DFT results

Crystal; Space group; lab value; Theory; Result
monoclinic NiSbAs; Cc, monoclinic; -; HSEsol; "calculated least direct gap 1.07 eV; calculated band gap with spin-orbit coupling 0.76 eV; density 7.23 g/cm³; energy above competing phases 112 meV/atom"
rhombohedral Be₂AlF₇; R3̄, rhombohedral; -; HSE06; calculated least direct gap 10.61 eV
orthorhombic ordered W₀.₅Mo₀.₅O₃; I2₁2₁2₁, orthorhombic; -; HSE06; "calculated least direct gap 4.00 eV; density 4.67 g/cm³; energy above competing phases 29 meV/atom"
triclinic Mg₂TiNbO₅N; P1, triclinic; -; HSE06; "calculated least direct gap 4.39 eV; calculated band gap with spin-orbit coupling 4.34 eV"
cubic ZrNF; F4̄3m, cubic; -; HSE06; calculated least direct gap 5.15 eV
perovskite CaSnO₃; -; band gap 4.4 eV (orthorhombic perovskite); HSE06; "calculated least direct gap 4.29 eV; calculated band gap with spin-orbit coupling 4.19 eV"
triclinic ScIrSbTe₅; P1, triclinic; -; r2SCAN+rVV10; calculated least direct gap 0.31 eV
orthorhombic Na₂CoO₃; Cmc2₁, orthorhombic; -; HSE06; calculated least direct gap 2.97 eV
HfTi2N4; Pnma; -; r2SCAN; calculated least direct gap 0.31 eV
AlMoO3; R-3; -; HSE06; calculated least direct gap 2.89 eV
cubic BaSrAlTaO₆; F4̄3m, cubic; -; HSE06; "calculated least direct gap 5.25 eV; density 7.20 g/cm³; energy above competing phases 19 meV/atom"
orthorhombic Sc₃ZrO₅N; I2₁2₁2₁, orthorhombic; -; HSE06; calculated least direct gap 4.14 eV
orthorhombic LiInTe₂; Pna2₁, orthorhombic; LiInTe2 (chalcopyrite, I-42d): band gap 1.46 eV; HSE06; calculated least direct gap 2.35 eV
hexagonal La₃PdInS₇; P6₃, hexagonal; -; HSE06; calculated least direct gap 1.07 eV
triclinic CuAl₃Te₅; P1, triclinic; -; BEEF-vdW; calculated least direct gap 1.45 eV
GeWO4; C2/m; -; HSE06; "calculated least direct gap 1.63 eV; density 8.76 g/cm³; energy above competing phases 56 meV/atom"
triclinic K₃Mn₅Al₂TiO₁₆; P1, triclinic; -; HSE06; calculated least direct gap 2.83 eV
monoclinic AsSe₂; P2₁, monoclinic; -; HSE06; calculated least direct gap 1.44 eV
monoclinic ZrO₂; C2/m, monoclinic; "ZrO2 (monoclinic, P21/c): smallest direct gap 5.3 eV (electron energy loss spectroscopy); ZrO2 (phase not stated): band gap 5.8 eV (gate oxide)"; HSE06; "calculated least direct gap 6.20 eV; calculated band gap with spin-orbit coupling 6.13 eV"
orthorhombic In₂Te₃; Imm2, orthorhombic; In2Te3 (F-43m): smallest direct gap 1.14 eV (298 K); r2SCAN+rVV10; calculated least direct gap 0.62 eV
tetragonal Mn₂TeCl₂; I4̄m2, tetragonal; -; HSE06; calculated least direct gap 3.51 eV
Al3O4; P21/c; -; r2SCAN; calculated least direct gap 3.07 eV
orthorhombic ordered Ge₀.₇₅Si₀.₂₅O₂; Cmmm, orthorhombic; -; HSEsol; "calculated least direct gap 4.74 eV; density 5.95 g/cm³; energy above competing phases 36 meV/atom"
SrFeSiO4; P1; -; r2SCAN+U; calculated least direct gap 2.83 eV
monoclinic Y₂Zr₂O₂N₂I₃F; C2/m, monoclinic; -; HSE06; "calculated least direct gap 2.45 eV; calculated band gap with spin-orbit coupling 2.18 eV"
triclinic MgMn₂MoO₆; P1, triclinic; -; r2SCAN+U; calculated least direct gap 1.59 eV
hexagonal LuTa₇O₁₉; P6̄c2, hexagonal; -; HSE06; "calculated least direct gap 4.89 eV; density 8.78 g/cm³; energy above competing phases 4 meV/atom"
LuIrO4; P21/c; -; r2SCAN; calculated least direct gap 0.23 eV
triclinic (AsF₃)(BF₃); P1̄, triclinic; -; r2SCAN+rVV10; calculated least direct gap 6.44 eV
Fe2In3VO9; P63mc; -; r2SCAN+U; calculated least direct gap 0.66 eV
triclinic InHfPSe₆; P1̄, triclinic; -; r2SCAN+rVV10; calculated least direct gap 0.56 eV
trigonal ScCuZnP₂; P3m1, trigonal; -; HSE06; calculated least direct gap 1.09 eV